| crystal | space group | functional | remark | result | experiment |
|---|---|---|---|---|---|
| Li4(PO4)F | P21 | r2SCAN meta-GGA | - | high-frequency dielectric constant ε∞ (r2SCAN) 2.31 | - |
| 2H-PbI2 | P-3m1 | vdW-DF-cx | - | theoretical lowest direct bandgap 2.17 eV | band gap = 2.5 eV (earlier measurements by other methods) |
| Gd3Mg | I4/mmm | r2SCAN meta-GGA | - | bulk modulus B 36 GPa | - |
| Ce₃AcTe₂F₈ | #26 | r2SCAN+U | - | V/N 18.2 Å³ per atom | - |
| Cl2·2H2O | Cm | r2SCAN+D4 | - | density 1.48 g/cm3; E_hull (compound itself excluded from the hull) 23 meV/atom | - |
| Cu3FeF6 | P-31m | r2SCAN meta-GGA | - | net magnetization 0.00 Bohr magnetons per atom | - |
| Ti3O4F3 | Pmmm | r2SCAN+rVV10 | - | maximum local magnetic moment 0.28 μ_B; net magnetization 0.08 T; Fermi-level spin polarization magnitude 83 %; lowest energy among non-FM spin configurations, referenced to FM 26 meV per magnetic atom | - |
| Cs₂MnMoF₆ (cesium manganese molybdenum fluoride) | #13 | r2SCAN+U | - | theoretical lowest direct bandgap 3.65 eV | - |
| Mn₂Fe₄AlS₈ (manganese iron aluminum sulfide) | #5 | r2SCAN meta-GGA | the magnetic order is undecided | maximum local magnetic moment 4.04 μ_B; net magnetization 0.00 T; Fermi-level spin polarization magnitude 0.0 %; lowest energy among non-FM spin configurations, referenced to FM -247.5 meV per magnetic atom | - |
| RbYTeS | #164 | r2SCAN+rVV10 | - | E_f -1.88 eV atom⁻¹ | - |
| alpha-zirconium nitride bromide | - | r2SCAN+D4 | - | density 4.69 g/cm3; E_hull (compound itself excluded from the hull) 33 meV/atom | - |
| Na₃LaAs₂ (sodium lanthanum arsenide) | #164 | HSE06 hybrid DFT | - | theoretical lowest direct bandgap 2.04 eV | - |
| MnPa2O6 | C2/c | r2SCAN+U | - | theoretical band-gap energy 2.42 eV | - |
| ZnCo₃Fe₈O₁₆ (zinc cobalt iron oxide) | #6 | r2SCAN+U | - | net magnetization 0.32 Bohr magnetons per atom | - |
| Na₅Fe₄O₉ (sodium iron oxide) | #44 | r2SCAN+U | - | density 3.21 g/cm3; E_hull (compound itself excluded from the hull) 111 meV/atom | - |
| NaZnP (sodium zinc phosphide) | #194 | HSE06 hybrid DFT | - | theoretical band-gap energy 1.86 eV | - |
| cobalt arsenide sulfide | #29 | HSE06 hybrid DFT | - | theoretical lowest direct bandgap 2.11 eV | - |
| In₂TeS | #8 | r2SCAN+rVV10 | - | net magnetization 0.00 Bohr magnetons per atom | - |
| Co₂NiB₃ (cobalt nickel boride) | #11 | DFT (PBE) | - | E_f -0.35 eV atom⁻¹ | - |
| SrAu2O2 | I41/amd | r2SCAN meta-GGA | - | V/N 17.5 Å³ per atom | - |
| ScVIr5B3 | Cmmm | DFT (PBE) | - | net magnetization 0.00 Bohr magnetons per atom | - |
| aluminium oxide hydroxide | #36 | PBE0 | - | V/N 8.0 Å³ per atom | volume = 8.16 Å³/atom (diffraction) |
| YWO4Br | P-1 | r2SCAN+rVV10 | - | V/N 17.5 Å³ per atom | - |
| Ca₂Fe₃O₈ (calcium iron oxide) | #5 | r2SCAN meta-GGA | - | net magnetization 0.00 Bohr magnetons per atom | - |
| CaMnRh₂O₆ (calcium manganese rhodium oxide) | #193 | r2SCAN+U | - | V/N 12.9 Å³ per atom | - |
| Cu2ZnB2S5 | P1 | HSEsol | - | theoretical band-gap energy 2.68 eV | - |
| infinite-layer CaFeO₂ | #123 | r2SCAN meta-GGA | - | theoretical lowest direct bandgap 0.88 eV | - |
| Cr₃Ir₃SiP₂ | #38 | DFT (PBE) | - | net magnetization 0.00 Bohr magnetons per atom | - |
| Na₂TiS₃ (sodium titanium sulfide) | #12 | rev-vdW-DF2 | - | net magnetization 0.00 Bohr magnetons per atom | - |
| Zr₃Te₄F₄ | #156 | r2SCAN+D4 | - | V/N 24.3 Å³ per atom | - |
| Ba₄SnTeS₄ | #139 | r2SCAN meta-GGA | - | V/N 33.3 Å³ per atom | - |
| Cr3O5 | C2/c | HSE06 hybrid DFT | - | Eg^HSE06 0.07 eV | - |